## ZrS3 [P21/m], -0.75% uniaxial strain along [001]
SCAN+rVV10 results
harmonic mean of the directional hole effective masses: 0.727 m_0
measured: unstrained ZrS3 (P21/m): hole mass = 0.87 m_e (along b, nano-ARPES)

## Co3MnSc2 [P-3m1], keeping the Sc2MnRh3 lattice
DFT-r2SCAN results
mean NN distance: 2.644 Å
mean first-shell distance at the Co site: 2.872 Å

## HfTaCr2C4 [P2/m]
vdW-DF2 results
remark: not the ground state
magnetization M: 0.46 Bohr magnetons per atom

## Sr2HfTiO6 [Fm-3m], at 10 GPa
DFT-r2SCAN results
unit-cell parameter a: 7.886 Å
D_calc: 6.740 g/cm3
mean NN distance: 2.106 Å
average Ti-site bond length (6 nearest neighbors): 1.923 Å

## Sc2Si2O7 [P21/c]
DFT-HSE06 results
calculated bandgap energy: 6.62 eV

## NbFePb2O6 [Fm-3m]
PET-OMat-S (machine-learned potential) results
remark: not the ground state
V/N: 12.7 Å³/atom

## Cd2Ni3Pt3 [Pmmm], spin-restricted
DFT-r2SCAN results
V/N: 14.5 Å³/atom

## Sn4Ca2Eu [Immm]
MACE-MPA-0 (machine-learned potential) results
Voigt–Reuss–Hill shear modulus: 14.68 GPa
aggregate Young's modulus Y (VRH): 38.72 GPa
Voigt-Reuss-Hill Poisson ratio ν_VRH: 0.319
longitudinal sound velocity v_l (polycrystalline): 3.185 km s⁻¹
shear sound speed (polycrystalline): 1.643 km s⁻¹
Debye temperature from elastic constants: 174.7 K

## rutile SnO2
B3LYP results
calculated lowest direct bandgap: 3.183 eV
measured: band gap = 3.5 eV (rutile)

## NpF3 [P6_3/mmc]
SevenNet-0 (machine-learned potential) results
lowest zone-center optical phonon frequency (negative if imaginary): 44.15 cm-1

## TiHf3O8 [R-3m], pressure: 4 GPa
DFT-HSE06 results
change in cell volume: -1.385 %

## cubic antiperovskite Na3SeH
DFT (LDA) results
calculated bandgap energy: 2.89 eV

## Hg3SnS4 [P-43m]
DFT-HSE06 results
D_calc: 6.334 g/cm3
mean NN distance: 2.605 Å
unit-cell parameter a: 6.060 Å
average Sn-site bond length (4 nearest neighbors): 2.755 Å

## Al4RhCoIr [Amm2], under biaxial strain of +2% in the (001) plane, other dimensions fixed
DFT-r2SCAN results
DOS near E_F (about ±0.2 eV): 0.412 states/eV per atom
E_strained − E_unstrained: 14.29 meV/atom
mean in-plane stress (negative in compression): 7.657 GPa

## BiHg2BaSb [P2_1/m]
DFT-r2SCAN results
V/N: 32.4 Å³/atom

## Mo3S5Se [R3]
optB88-vdW results
calculated lowest direct bandgap: 0.549 eV